Simulation summary

Within DFT-r2SCAN, Mg2CdZn3O6 [Pmmm] (-0.8% biaxial strain in the (001) plane) is found to have a calculated lowest direct band-gap energy E_dir of 1.988 eV. Within DFT-PBEsol, TaNbRu6 [P4/mmm] (+0.75% biaxial strain in the (100) plane) is found to have a lattice parameter c of 7.736 Å, a crystallographic density D_x of 12.71 g/cc, an average nearest-neighbor distance ⟨d_NN⟩ of 2.720 Å, a minimum first-shell coordination distance d_min of Ru of 2.720 Å, a longest center-to-vertex distance in the Ru coordination polyhedron of 2.742 Å and a relative change in the (100) interplanar spacing of -0.893 %. ZrTi2CoSi4 [Pmm2] was studied in DFT-PBE, where its electronic density of states near the Fermi level (within about 0.2 eV) equals 0.550 states/eV per atom. CdZnSSe [P3m1] ((0001) in-plane biaxial strain of +1%) was studied in HSE06@PBE, where its calculated lowest direct band-gap energy E_dir equals 1.460 eV. In experiments on Cd0.5Zn0.5S0.5Se0.5 (wurtzite, P63mc), the band gap is 2.45 eV (film, 300 K, optical transmission). Within DFT-PBE, KPdIn [F-43m] (at 1.5 GPa) is found to have an a of 6.924 Å, a crystallographic density D_x of 5.209 g/cc, an average nearest-neighbor distance ⟨d_NN⟩ of 2.998 Å, a minimum first-shell coordination distance d_min of In of 2.998 Å, a longest center-to-vertex distance in the In coordination polyhedron of 2.998 Å and a volumetric strain of -4.514 %. Within MACE-MPA-0 (machine-learned potential), CaPdCdGa2 [P4/nmm] is found to have an E_form of -0.53 eV atom⁻¹. Within SCAN, NbPt2Te6 [C2/m] (remark: doubtful: it includes the strain energy of another functional's geometry) is found to have an E_form of -0.39 eV atom⁻¹. In2PAs [F-43m] was studied in DFT-PBEsol, where its E_form equals -0.19 eV atom⁻¹. Within DFT-r2SCAN, gamma-TaNO (remark: doubtful) is found to have a harmonic average of the effective mass of holes over crystal directions of 1.145 m₀. Within PET-OMAD-S+D3(BJ) (machine-learned potential), Al4S3Se3 [P2/m] is found to have an E_form of -0.96 eV atom⁻¹. Within SevenNet-0 (machine-learned potential), Hf3CoNiSi3 [Amm2] ((001) in-plane biaxial strain of -0.8%) is found to have a strain-induced change in total energy of 1.004 meV atom⁻¹ and a mean in-plane stress (negative in compression) of -1.310 GPa. LuScSi2O7 [C2/c] (C2 order with 33% unlike pairs) was studied in SevenNet-0 (machine-learned potential), where its bulk elastic modulus equals 152 GPa.